{"formula": "ordered In0.25Ga0.75P0.75As0.25", "sg": "R3m", "case": "Si dopant on an As site, sublattice concentration 1/4", "xc": "DFT-r2SCAN", "cell parameter a [Å]": 3.941, "lattice parameter c [Å]": 39.38, "mean dopant–neighbour distance over the 4 closest atoms [Å]": 2.477, "change in average atomic volume [%]": -0.500}
{"formula": "BaAg2GeS4", "sg": "I222", "case": "(001) surface, 11.9 Å film", "experiment": "bulk BaAg2GeS4 (I-42m): band gap = 2.02 eV (powder, UV-Vis-NIR diffuse reflectance)", "xc": "DFT (LDA)", "calculated band gap [eV]": 1.07}
{"formula": "Bi2S3", "sg": "R-3c", "case": "(0001) facet, 9.3 Å thick film", "xc": "DFT-PBEsol", "electron affinity [eV]": 3.66}
{"formula": "MgSc7Rh2Ag6", "sg": "I4mm", "xc": "r2SCAN+rVV10", "average DOS within approximately ±0.4 eV of the Fermi level [states/eV per atom]": 0.707, "formation energy referenced to the P4/mmm phases of Sc4RhAg3 and Mg4RhAg3 [meV per atom]": 5.614}
{"formula": "Sr4Zn3Si", "sg": "Pmm2", "case": "Al substituting for Zn (site 1 of 3), 1 in 12", "xc": "DFT-HSE06", "substitution energy E_sub [eV]": -0.01}
{"formula": "MnAl5", "sg": "P6_322", "xc": "DFT-PBEsol", "single-crystal elastic constant C33 [GPa]": 250.3, "single-crystal elastic constant C44 [GPa]": 81.67, "Voigt-Reuss-Hill Poisson ratio ν_VRH": 0.235, "longitudinal sound speed in the polycrystalline material [km/s]": 7.781, "shear sound speed (polycrystalline) [km/s]": 4.580, "Debye temperature (elastic) [K]": 624.9}
{"formula": "ZrS2I2", "case": "Cl substituting for I in a sheet, 1 in 12", "xc": "HSE12", "VBM depth below vacuum [eV]": 6.98}
{"formula": "Th2Al2C3", "sg": "Pnnm", "case": "(010) facet, 11.5 Å thick film", "xc": "DFT-r2SCAN", "mean nearest-neighbour distance [Å]": 2.147, "slab thickness between the outermost nuclei [Å]": 9.318, "minimum interatomic distance [Å]": 1.937}
{"formula": "Ba3SrPt4Te4", "sg": "C2/m", "xc": "DFT-PBEsol", "Voigt–Reuss–Hill shear modulus [GPa]": 27.66, "aggregate Young's modulus Y (VRH) [GPa]": 72.73, "Γ-point frequency of the computational cell's topmost phonon branch [cm-1]": 170.2, "formation energy referenced to the P63/mmc phases of BaPtTe and SrPtTe [meV per atom]": 3.790, "Voigt-Reuss-Hill Poisson ratio ν_VRH": 0.315, "longitudinal sound speed in the polycrystalline material [km/s]": 3.373}
{"formula": "HfTi2N2", "sg": "Immm", "case": "(010) facet, 6.1 Å thick film", "xc": "DFT-r2SCAN", "average DOS within approximately ±0.2 eV of the Fermi level [states/eV per atom]": 0.459}
{"formula": "BaAg3In4", "sg": "P4/mmm", "case": "Al dopant on an In site, with 25% aluminum", "xc": "r2SCAN+SOC", "average DOS within approximately ±0.4 eV of the Fermi level [states/eV per atom]": 0.420}
{"formula": "Ba5CaSi12", "sg": "Cm", "case": "two solute atoms near each other", "xc": "DFT-r2SCAN", "minimum distance between the two calcium atoms [Å]": 3.969}
{"formula": "NaMoF6", "sg": "Fm-3m", "case": "(001) facet, 12.6 Å thick film", "xc": "DFT-HSE06", "VBM depth below vacuum [eV]": 7.30}
{"formula": "Mn5Si3-type Nb5Si3", "xc": "HISS", "average DOS within approximately ±0.4 eV of the Fermi level [states/eV per atom]": 0.461}
{"formula": "ordered Cd0.5Zn0.5S0.75Se0.25", "sg": "R3m", "case": "In dopant on a Cd site (site 1 of 2), sublattice concentration 1/8", "xc": "DFT-PBEsol", "substitution energy E_sub [eV]": 1.00}
{"formula": "Ta2Mo", "sg": "C2/m", "xc": "N12", "average DOS within approximately ±0.2 eV of the Fermi level [states/eV per atom]": 0.854}
{"formula": "ordered Hf1.5Zr1.5CN2", "sg": "P3m1", "case": "P dopant on a C site (next to 6 Zr), sublattice concentration 1/6", "xc": "optB88-vdW", "average DOS within approximately ±0.4 eV of the Fermi level [states/eV per atom]": 0.277}
{"formula": "ScPt2In", "sg": "P4/mmm", "case": "(110) facet, 17.0 Å thick film", "xc": "DFT-HSE06", "average DOS within approximately ±0.2 eV of the Fermi level [states/eV per atom]": 0.285}
{"formula": "SrSiAs2", "sg": "I-42d", "case": "(110) facet, 7.5 Å thick film", "xc": "DFT-HSE06", "VBM depth below vacuum [eV]": 4.46}
{"formula": "Bi2InSe4I", "sg": "C2/m", "case": "neutral Se vacancy (next to 2 Bi and 1 In), 24-atom cell", "xc": "DFT-r2SCAN", "calculated maximum bandgap in the neighbourhood of the Fermi energy [eV]": 1.018, "calculated HOMO-LUMO gap [eV]": 1.018}
{"formula": "PdAu4In", "sg": "C2/m", "case": "(100) facet, 17.4 Å thick film", "xc": "DFT-PBEsol", "average DOS within approximately ±0.2 eV of the Fermi level [states/eV per atom]": 0.342}
{"formula": "SrMg3ZnO5", "sg": "Cm", "xc": "SCAN+rVV10", "remark": "doubtful: it includes the strain energy of another functional's geometry", "formation energy referenced to the C2/m phases of SrMg4O5 and SrZn4O5 [meV per atom]": -12.38}
{"formula": "ordered Cd0.25Hg0.25Zn0.5Te", "sg": "Pmm2", "case": "Al dopant on a Zn site, sublattice concentration 1/8", "xc": "MS0", "remark": "doubtful: it includes the strain energy of another functional's geometry", "substitution energy E_sub [eV]": 0.51}
{"formula": "Nb3MoRu2", "sg": "P4/mmm", "xc": "WC", "remark": "doubtful", "average DOS within approximately ±0.2 eV of the Fermi level [states/eV per atom]": 0.788}
{"formula": "Ca4IrO6", "sg": "R-3c", "case": "Sr dopant on a Ca site (8-fold site), sublattice concentration 1/16", "xc": "DFT-PBEsol", "substitution energy E_sub [eV]": 0.21}
{"formula": "scheelite-type SrMoO4", "case": "Sc dopant on a Mo site, sublattice concentration 1/4", "xc": "DFT-PBEsol", "remark": "doubtful: it relaxed to a cell whose proportions differ from the given one's by over 8%", "net spin magnetisation per cell [μ_B]": 3, "maximum spin magnetic moment on a single atom [μ_B]": 0.502}
{"formula": "Zr4PdAu", "sg": "P4/mmm", "case": "(110) facet, 7.0 Å thick film", "xc": "r2SCAN+D3(BJ)-ATM", "electron work function [eV]": 3.74}
{"formula": "MnCo2Al", "sg": "Fm-3m", "case": "(110) facet, 4.0 Å thick film", "xc": "DFT (LDA)", "remark": "doubtful: it includes the strain energy of another functional's geometry", "surface formation energy [J/m2]": 2.85}
{"formula": "6R-CaSi2", "sg": "R-3m", "case": "neutral Si vacancy (site 1 of 2), 24-atom cell", "xc": "SCAN+rVV10", "remark": "doubtful", "average DOS within approximately ±0.4 eV of the Fermi level [states/eV per atom]": 0.194}
{"formula": "TaRu2RhAl2", "sg": "P4mm", "case": "neutral Rh-on-Ru antisite (site 2 of 4), supercell size: 48 atoms, reference: pure elements", "xc": "DFT-PBEsol", "energy of formation [eV]": -0.39}
{"formula": "InAu3Sn", "sg": "Pmmn", "case": "(100) surface, 5.5 Å film", "xc": "MS1", "remark": "doubtful", "average DOS within approximately ±0.2 eV of the Fermi level [states/eV per atom]": 0.441}
{"formula": "ordered Ba2.5Sr2.5Mg", "sg": "C2/m", "case": "Na dopant on a Sr site (13-fold site), sublattice concentration 1/15", "xc": "vdW-DF3-opt1", "remark": "doubtful: it includes the strain energy of another functional's geometry", "substitution energy E_sub [eV]": 0.22}